Calculated properties

r2SCAN run on Li8Ca in #139 finished: cell volume per atom = 23.8 Å^3/atom
r2SCAN+rVV10 run on caesium aluminium molybdate in #164 finished: cell volume per atom = 17.6 Å^3/atom [experiment: volume = 17.87 Å³/atom (diffraction)]
r2SCAN+rVV10 run on Zn3Ga6Al4Ge3P16 in #218 finished: cell volume per atom = 20.1 Å^3/atom
HSE06 run on Be2Ga5P5Se2 in #31 finished: cell volume per atom = 19.5 Å^3/atom
r2SCAN run on ReAlGe in #63 finished: cell volume per atom = 14.3 Å^3/atom
r2SCAN run on Ta2Te3O14 in #14 finished: cell volume per atom = 11.7 Å^3/atom
r2SCAN run on PbTcO3 in C2/c finished: cell volume per atom = 13.0 Å^3/atom
HSE06 run on TiGe2O6 in P321 finished: cell volume per atom = 9.5 Å^3/atom
r2SCAN run on LiTa2O4N in #63 finished: cell volume per atom = 12.4 Å^3/atom
r2SCAN run on Ca3Au4Ga7 in #71 finished: cell volume per atom = 19.8 Å^3/atom
r2SCAN run on Ag6SiO4(SO4) in #141 finished: cell volume per atom = 13.6 Å^3/atom [experiment: volume = 13.75 Å³/atom (diffraction)]
r2SCAN+rVV10 run on BaAg2SiSe4 in #152 finished: cell volume per atom = 26.7 Å^3/atom